| Formula | Space group | System | Functional | Result | measured |
|---|---|---|---|---|---|
| Ba2Sr2Se3Te | I4/mmm | - | PET-MAD-S 1.6+D3(BJ) (machine-learned potential) | cell volume per atom 35.0 Å^3/atom | - |
| tetragonal intermetallic FeCo₈ | I4/mmm | +1% uniaxial strain parallel to [110] | EAM (force field) | cell volume per atom 11.2 Å^3/atom | - |
| rhombohedral ordered RhAl₀.₆₂₅Ga₀.₃₇₅ | R3 | - | DFT (PBEsol) | lowest Γ-point phonon frequency excluding acoustic modes (imaginary reported as negative) 121.3 cm^-1 | - |
| monoclinic In₄BAs₃Sb₂ | Cm | - | hybrid DFT (HSE06) | theoretical band gap E_g 0.21 eV | - |
| Nb4W2CoAl | R-3m | - | MACE-MPA-0 (machine-learned potential) | incompressibility 206 GPa | - |
| orthorhombic ordered Rb₀.₅Na₂.₅As | Immm | under biaxial strain of +0.5% in the (010) plane | hybrid DFT (HSE06) | longest Rb–X distance (X = first-shell neighbor) 3.862 angstrom; ε_⊥ (normal to the (010) plane) -0.173 % | - |
| VSi2 | I4/mmm | - | DFT (r2SCAN) | cell volume per atom 12.6 Å^3/atom | VSi2 (P6422): volume 12.82 Å³/atom (diffraction) |
| monoclinic titanium molybdenum nitride TiMo₃N₄ | P2/m | - | TPSS | mean density of states in a window of roughly ±0.2 eV centred on E_F 0.450 states/eV per atom | - |
| HfZr3O8 | C2/m | - | revTPSS | direction-averaged hole mass m_h (harmonic mean) 1.915 m_e | - |
| tetragonal intermetallic CrPt₂Ga | P4/mmm | - | DFT (PBEsol) | mean density of states in a window of roughly ±0.4 eV centred on E_F 0.427 states/eV per atom; Voigt–Reuss–Hill shear modulus 89.91 GPa; VRH-averaged elastic modulus E 235.2 GPa; largest atomic spin magnetic moment 3.259 μB; Poisson's ratio ν_H in the Hill approximation 0.308; longitudinal wave speed c_L in a polycrystal 4.688 km/s | - |
| trigonal MoSiGe | P3₂12 | under biaxial strain of -1.5% in the (112̄0) plane | DFT (PBEsol) | cell volume per atom 13.7 Å^3/atom | - |
| Mo4CrMn3 | P4/mmm | - | vdW-DF-C09 | magnetic moment per atom 0.00 Bohr magnetons per atom | - |
| RbBr | R3m | - | DFT (PBEsol) | m_e* 0.37 m_e | - |
| antiperovskite Sc₃InN | - | +0.5% uniaxial strain parallel to [001] | DFT (r2SCAN) | power reflection coefficient at 589 nm 44.97 %; refractive index at a wavelength of 589 nm 3.376; k at 589 nm 2.321; refractive index at a wavelength of 193 nm 1.162; k at 193 nm 2.067 | - |
| trigonal BaBe₂MgB₂O₆F₂ | P3̄ | - | DFT (PBEsol) | theoretical band gap E_g 6.33 eV | - |
| tetragonal intermetallic Ca₅Cd₄Al | P4/mmm | - | DFT (r2SCAN) | cell volume per atom 27.4 Å^3/atom | - |